First-principles data

Crystal; Space group; System; Method; Calculated band gap [eV]; lab value
ZrSc2BaS6; P312; -; HSE06; 2.28; -
MgBaO2; R-3m; -; PBE; 2.32; -
GaIn2TlTe4; I222; -; HSE06; 0.71; -
Zn3CaNa2As4; P2_1/m; -; HSE06; 0.00; -
Mg3Zn3N4; P3m1; -; HSE06; 1.30; -
Sn4Mn6MgAs2; P6/mmm; -; r2SCAN; 0.00; -
Al5Ti3Li2; P4/mmm; -; r2SCAN; 0.00; -
Al4NbC4; R3m; spin-unpolarized; r2SCAN; 0.00; -
Cd4HgO5; C2; -; r2SCAN; 0.34; -
MoO3; I4/m; spin-unpolarized; r2SCAN; 3.17; MoO3 (Pnma): band gap = 2.9 eV
Ba2MgBiN; P4/mmm; -; r²SCAN+rVV10; 0.00; -
YLu3TeSe5; Cm; -; HSE06; 1.65; -
YbCl2; P6_3mc; -; r²SCAN+rVV10; 1.05; -
LiAlS2O8; P-4; -; GW (G₀W₀@r²SCAN); 10.04; -
HfOS; R-3m; -; HSE06; 3.40; -
SnLi2S3; C2/c; -; DD-RSH-CAM with spin-orbit coupling; 2.80; band gap = 2.38 eV (monoclinic)
InAgF4; I4_1/a; -; HSE06; 2.55; -
VO(PO4); C2/m; -; HSE06; 3.35; -
Pt4K3Ge2; P-62m; -; r²SCAN+rVV10; 0.00; -
Cs3N5O4; Imm2; -; HSE06; 4.43; -
BaLi2GeS4; I-42m; -; HSE06; 3.22; band gap = 3.66 eV (powder)
vacancy-ordered double perovskite HfCs2Br6; Fm-3m; -; HSEsol; 4.39; -
Mo2CF2; P-3m1; -; r²SCAN+rVV10; 0.97; -
Ni3Gd5; P6_3/mcm; -; PBE; 0.00; -
ReCaB4; Cmmm; -; r2SCAN; 0.00; -
MgBeSiO4; I-4; -; DD-r²SCANH; 9.39; -
Mo3Si2O13; P1; -; HSE06; 3.05; -
GaPbLiF6; P312; -; r²SCANh; 6.39; -
WTiK2O6; P4mm; -; HSE06; 2.95; -
PtPbF6; R-3m; -; DD-r²SCANH with spin-orbit coupling; 5.40; -
KRbS; Pnma; -; HSEsol; 3.29; -
Ra2AcBiO6; I4/m; -; r²SCANh; 3.44; -